Computed values

When tetragonal As2O10Sr5(201) (P4212) is calculated with r2SCAN meta-GGA (remark: perhaps lowered by a distortion), the surface formation energy is 0.72 J m⁻². When trigonal GeO3Zn (P3112) is calculated with HSE06 with spin-orbit coupling where it matters, over all directions, the effective mass of electrons is 0.29 mₑ. We ran r2SCAN meta-GGA on NaCoAl4 (Pmma) and found that its incompressibility is 67 GPa. When tetragonal O7S3Si2Y4 (I41/amd) is calculated with r2SCAN meta-GGA, the cell volume per atom is 14.5 Å³ per atom. In the lab, it shows a volume of 14.46 Å³/atom (100 K, diffraction). We ran HSE06 hybrid DFT on tetragonal CuLi2S4V (I-42m) and found that its calculated band-gap energy is 1.32 eV. We ran RPBE on trigonal CuNi3Ti(0001) (P-3m1) (slab: large) and found that its E_ads(H) from RPBE is -0.29 eV, its RPBE adsorption energy of OH is 0.13 eV and its energy of adsorption of H minus that of OH using the Hammer–Hansen–Nørskov revised PBE (RPBE) functional is -0.42 eV. When orthorhombic Hf3Ni4Si4 (Immm) is calculated with r2SCAN meta-GGA, the transport spin polarisation Pt (negative for minority spin) is 0.00 %, the smallest principal plasma frequency is 1.17 eV, the largest principal plasma frequency is 2.42 eV, the ρλ product is 51.7 10⁻¹⁶ Ω m², the resistivity times electron mean free path along the axis where the product is smallest is 36.8 10⁻¹⁶ Ω m² and the highest ρλ among the transport axes is 87.8 10⁻¹⁶ Ω m². We ran r2SCAN+rVV10 on InNbO2 (P-6m2) and found that its formation energy from the elements is -2.10 eV atom⁻¹. When cubic GeIrTa (F-43m) is calculated with DD-RSH-CAM with spin-orbit coupling, the offset of the lowest direct gap above the band gap calculated with DD-RSH-CAM is 0.76 eV. We ran r2SCAN meta-GGA on orthorhombic Ge2Hf(001) (Pmmn) and found that its surface formation energy is 1.00 J m⁻². We ran r2SCAN+D4 on TiVO4F·H2O (P1) and found that its formation energy from the elements is -2.34 eV atom⁻¹. We ran r2SCAN+U on monoclinic AlCa2O9V2 (P21/m) (remark: the magnetic order is undecided) and found that its magnetic moment is 0.00 Bohr magnetons per atom. We ran r2SCAN meta-GGA on trigonal Bi2CdO6 (P-31m) (element: O) and found that its formation energy of a surface O vacancy is 0.79 eV. When triclinic F5InMg (P-1) is calculated with r2SCAN meta-GGA, the calculated band-gap energy is 5.45 eV. We ran r2SCAN meta-GGA on K2NaSbO4 (P2/c) and found that its formation energy from the elements is -1.75 eV atom⁻¹. We ran r2SCAN+rVV10 on cubic SbTm (Fm-3m) and found that its shear modulus is 45 GPa and its Young's modulus is 111 GPa. When Ca2AlNbO6 (R3) is calculated with r2SCAN meta-GGA, the shear modulus is 67 GPa and the Young's modulus is 174 GPa. When triclinic F15Sn2Ti2 (P1) is calculated with r2SCAN+U+rVV10, the incompressibility is 16 GPa. We ran r2SCAN meta-GGA on orthorhombic CuHfSi (Pnma) and found that its formation energy from the elements is -0.64 eV atom⁻¹. We ran HSE06 hybrid DFT on monoclinic RbCa2Mo2O8(OH)·H2O (Cc) and found that its calculated band-gap energy is 5.98 eV. When P incorporated on the S sublattice in tetragonal AlBCu2S4 (I-4) is calculated with r2SCAN, against HSE06's band edges, the depth of the defect's deepest level from the nearer band edge is 1.24 eV and the dopant acceptor level above the VBM is 1.24 eV. When tetragonal GaMn2Ni4Sn (P4/mmm) is calculated with r2SCAN meta-GGA, the magnetic moment is 1.20 Bohr magnetons per atom. When rhombohedral Al12Ga6Ti6VZn3 (R-3) is calculated with r2SCAN meta-GGA, the incompressibility is 111 GPa. When orthorhombic BiCs2F7 (Fmm2) is calculated with r2SCAN+rVV10, the magnetic moment is 0.00 Bohr magnetons per atom.